Simulation summary

At the DFT (PBEsol) level, the (11-20) surface of alpha-GeTe (R3m) (22.9 Å film) shows an electron affinity of 4.22 eV. Experiment gives GeTe (R3m) an electron affinity of 4.2 eV (2e+20 carriers per cm³, from Al-Al2O3-GeTe junction, tunnelling).

At the DFT-LDA level, the (11-20) Sc2OSSe surface (#186) (5.3 Å thick) (remark: doubtful: it includes the strain energy of another functional's geometry) shows a surface energy of 1.07 J/m².

According to PBEsol+D3, a sheet of GeS2 (P42/nmc) (4 layers) has an ionization potential of 5.62 eV.

According to RPBE, LiInW2O6 (#225) has a density of states within about 0.4 eV of the Fermi level of 0.241 states/eV per atom.

According to r2SCAN meta-GGA, the (110) surface of rutile ZnF2 (P42/mnm) (10.2 Å film) has a surface energy of 0.61 J/m².

According to DFT-LDA, the (110) HfTiN2 surface (#123) (4.3 Å thick) has a work function of 3.03 eV.

At the PET-OMAD-S (machine-learned potential) level, w-aluminium nitride shows a volume of 10.5 Å³ per atom. Measurements on it find a volume of 10.43 Å³/atom (diffraction).

At the r2SCAN meta-GGA level, a neutral Sn vacancy (site 2 of 2) in PdAuSn8 (C2) (30-atom cell) shows a density of states within about 0.4 eV of the Fermi level of 0.424 states/eV per atom.

At the DFT (PBEsol) level, the (010) InGaN2 surface (#26) (17.5 Å thick) shows a surface energy of 1.56 J/m².

According to DFT (PBE), the (0001) beta-tungsten silicide surface (8.8 Å thick) (remark: doubtful: it includes the strain energy of another functional's geometry) has a surface energy of 1.96 J/m².

At the RPBE level, the (010) NbMnP surface (#62) (7.1 Å thick) shows a density of states within about 0.2 eV of the Fermi level of 0.869 states/eV per atom, a spin polarisation near the Fermi level of -16.55 % and a largest spin moment on one atom of 2.873 μB.

According to DFT (PBEsol), InGaAsSb (#160) has a lattice constant a of 4.308 Å, a lattice constant c of 21.35 Å, a density of 5.535 g/cm³, a mean distance to the nearest neighbour of 2.609 Å and a shortest distance between two atoms of 2.581 Å.

At the r2SCAN meta-GGA level, Sn on the Al site (SnAl) in fluorite-type Al2Cu (1 out of 16) shows a substitution energy of 0.60 eV.

According to DFT (PBE), a neutral Lu vacancy (VLu) in xenotime-type lutetium orthoarsenate (48-atom supercell, elemental reference states) (remark: doubtful: it includes the strain energy of another functional's geometry) has a defect formation energy of 15.33 eV.

At the DFT (PBEsol) level, the (100) WMoSi4 surface (#12) (8.1 Å thick) shows a density of states within about 0.2 eV of the Fermi level of 0.533 states/eV per atom.

According to DFT (PBEsol), the (001) FeSi-type osmium monosilicide surface (#198) (11.9 Å thick) has a work function of 4.95 eV.

According to HSE06 hybrid DFT, trigonal elemental selenium (#154) has a calculated widest gap near the Fermi level of 1.123 eV and a calculated gap between filled and empty levels of 1.123 eV. Experimentally, Se (P3221) has a band gap of 1.77 eV (hexagonal).

At the optB88-vdW level, β-zirconium nitride iodide shows a mean electron mass of 0.89 electron masses.

According to DFT (PBE), the (001) fcc elemental magnesium surface (20.3 Å thick) has a surface energy of 0.71 J/m². Experimentally, Mg (P63/mmc) has a mean surface energy of 0.79 J/m².

According to LDA (VWN), the (0001) epsilon-lutetium sesquisulfide surface (12.0 Å thick) (remark: doubtful: it includes the strain energy of another functional's geometry) has a surface energy of 0.36 J/m².

According to PBE+D3(BJ), the (11-20) CuPt-ordered In2PAs surface (#160) (8.5 Å thick) (remark: doubtful: it includes the strain energy of another functional's geometry) has a surface energy of 0.72 J/m².

At the DFT (PBE) level, the (11-20) CaHfO2F2 surface (#160) (3.7 Å thick) (remark: doubtful: it includes the strain energy of another functional's geometry) shows a surface energy of 0.60 J/m².

According to MACE-MPA-0 (machine-learned potential), Pt2SSe2Te (#156) (remark: doubtful: it includes the strain energy of another functional's geometry) has an energy of formation of -0.30 eV per atom.

According to DFT-LDA, a neutral Zn vacancy (VZn) (site 3 of 3) in 6H-zinc monosulfide (36-atom simulation cell) (remark: doubtful) has a net spin moment of the cell of 0.112 μB and a largest spin moment on one atom of 0.017 μB.